First-principles data

With GGA-PBEsol, we obtain for indium impurity at the CSL Σ9 (221)[1-10] symmetric tilt boundary in fcc copper (Γ = 1/0.77 atoms/nm²) (remark: the same calculation in r2SCAN missed its lab check) a segregation energy from a substitutional site in bulk Cu (negative if bound) (most stable site) of -0.36 eV. With r2SCAN+rVV10, we obtain for one Mn atom on free-standing graphene with a divacancy whose 4 rim atoms are each terminated by one H (transition state for permeation through the layer) a deformation energy of the sheet of 2.25 eV. With HSE06 (partly with r2SCAN force constants) + T-matrix and Boltzmann transport, we obtain for Mg_{Zn} in ZnO (isotropic average, with 1e20 neutral defects per cm³) (remark: the same calculation in r2SCAN missed its lab check) a lattice thermal conductivity at 300 K (with only the defect's mass change) of 49.8 W/(m K) and a lattice thermal conductivity at 300 K (with only the defect's force-constant change) of 53.4 W/(m K). With RPBE on rescaled r2SCAN geometries, we obtain for a freestanding 0.68-nm-thick (110)-oriented thin film of MoSi2 (space group I4/mmm) (slab of 3 atomic layers, ordered Cl adlayer (5.6 atoms/nm²) on the top surface, 300 K, transport along [1-10]) (remark: not checked against measurements) a ballistic conductance per width (Fermi level shifted by -0.2 eV) of 2.77 G₀/nm, a ballistic conductance per width (Fermi level shifted by -0.1 eV) of 4.06 G₀/nm, a ballistic conductance per width (Fermi level shifted by +0.1 eV) of 4.63 G₀/nm and a ballistic conductance per width (Fermi level shifted by +0.2 eV) of 4.29 G₀/nm. With GGA-PBEsol, we obtain for LiPdAl2 (space group Fm-3m) a lattice constant a of 6.047 Å. Measurements on it find a = 6.046 Å (diffraction). Calculations on an O atom (bonded to 2 In and 2 Zn; 2.92 Å from the defect) at an O vacancy (charge +2; the missing O was bonded to 3 In and 1 Zn; nearest metals Zn at 2.1 Å, In at 2.4 Å, In at 2.6 Å, In at 2.7 Å and Zn at 2.8 Å) in amorphous indium zinc oxide with an atomic In:Zn ratio of 1:1 with LAK on r2SCAN geometries (remark: such values missed their lab check; a learned potential made the glass) yield a quadrupole coupling C_Q of ¹⁷O of -1.57 MHz. With harmonic transition-state theory on RPBE//rev-vdW-DF2, we obtain for decomposition of adsorbed CHC to adsorbed CH and adsorbed atomic carbon on Si-terminated TaSi2(10-12) a log10 of the forward rate constant in s⁻¹ (200 °C) of 1.2, a log10 of the forward rate constant in s⁻¹ (300 °C) of 3.4 and a log10 of the forward rate constant in s⁻¹ (400 °C) of 4.9. With ωB97M-V//r2SCAN+rVV10, we obtain for the reaction O-[C8H11O2Si]* + Ru(EtCp)2 → O-Ru(EtCp)* + [C8H11O2Si]EtCp (Ru(EtCp)2 = bis(ethylcyclopentadienyl)ruthenium) at a full inhibitor layer of trimethoxy(phenyl)silane (bound by SiPh(OMe)3 + H* → SiC8H11O2* + CH4O; 2.1 per nm²) on a-SiO2 (4.1 OH/nm²) (in-plane cell area 1.45 nm²) (remark: not checked against measurements; a higher saddle may lie on the way; from a constrained structure, not a true saddle; one patch of a glass that a learned potential made; the slab has a lower form) a transition-state energy (relative to the separated reactants) of 3.06 eV and an activation barrier (from the adsorbed state) of 3.93 eV. Calculations on the second intermediate in the aqueous cleavage of the Sb-O bond of Sb(OH)2-OSb(OH)2 (a cluster model of the native oxide of a III-V compound of Sb) by water (3 further explicit waters, in pure water, associative path; at this point: adduct) with ωB97M-V/SMD//B3LYP-D4 yield a Sb-O Wiberg bond order (bond to the leaving group) of 0.44, an intrinsic atomic orbital charge on the central Sb of 1.56 e and an intrinsic atomic orbital charge on the leaving O of -1.02 e. With TASK on r2SCAN geometries, we obtain for InP (F-43m) with S on 6.25% of the P sites (1.2×10²¹ cm⁻³) (periodic array of neutral dopants, at the undoped r2SCAN+rVV10 lattice, no spin-orbit coupling) (remark: the same calculation in HSE06 missed its lab check) a rise of the absorption edge (undoped host with as many electrons in rigid bands) of 0.973 eV, an optical effective mass (undoped host with as many electrons in rigid bands) of 0.311 m_e and a unscreened plasma energy (undoped host with as many electrons in rigid bands) of 2.33 eV. Calculations on LaNi (space group Cmcm) (axes a < c < b) with r2SCAN + Boltzmann transport with electron-phonon scattering (remark: this method missed its lab check on Hall coefficients for a constant mean free path; so anisotropic that a polycrystal's value can lie far from the mean) yield an ordinary weak-field Hall coefficient at 295 K (negative if electron-like) (field along a) of -1.93 ×10⁻¹⁰ m³/C, an ordinary weak-field Hall coefficient at 295 K (negative if electron-like) (field along b) of 0.433 ×10⁻¹⁰ m³/C, an ordinary weak-field Hall coefficient at 295 K (negative if electron-like) (field along c) of -0.673 ×10⁻¹⁰ m³/C, an ordinary weak-field Hall coefficient at 295 K (negative if electron-like) (averaged over directions) of -0.722 ×10⁻¹⁰ m³/C and a phonon-limited Hall mobility at 295 K (from the means over directions) of 1.7 cm²/(V s). Calculations on polar o-ZrO2 with 18.8% of the cations replaced by Gd and 4.69% of the O sites left vacant as compensation (stress-free, one Zr26Gd6O61 SQS, monodomain, 1 = long axis, 3 = polarization direction with fluorite as the nonpolar reference) with r2SCAN+rVV10 (remark: the polar phase is strongly distorted; a more distorted form of the stress-free polar phase is lower; linear only in small strains; functionals disagree widely) yield a clamped-ion piezoelectric constant e33 of 0.42 C/m² and an internal-strain part of the piezoelectric constant e33 of -0.82 C/m². With ωB97M-V//ωB97X-D3(BJ), we obtain for gaseous AlCl(Me-amd) (name: chloro(N,N'-dimethylacetamidinato)aluminium) (remark: not checked against measurements) an adiabatic ionization energy of 5.39 eV. With B2GP-PLYP-D3(BJ)//ωB97X-D3(BJ), we obtain for gaseous Ir(CNMe) (name: (methyl isocyanide)iridium) (remark: not checked against measurements; includes a large, rough spin-orbit shift) a vertical electron affinity of 0.51 eV, an adiabatic electron affinity of 1.16 eV and an anion vertical detachment energy of 1.37 eV. With RPBE//rev-vdW-DF2, we obtain for the reaction SiH2Cl2* → SiH2Cl* + Cl* on Si-terminated CoSi2(111) precovered with 16.1 Si per nm² (1.12 nm² cell) (remark: the reactant is unbound in this method, so this means little) an activation barrier from the adsorbed reactant of 0.98 eV. With HSE06, we obtain for a Si dangling bond back-bonded to three O atoms near the Si(001)/SiO2 interface, model 3 (3.6 Å into the amorphous SiO2 from interface 2, total charge 0, reaction: Si• + HF → Si-F + H) (remark: one path at one site in one model; the released atom ends up bonded, not free; more than one step, with one saddle converged; not checked against measurements) an energy of the transition state relative to the neutral dangling bond alone and HF in the gas of 0.77 eV.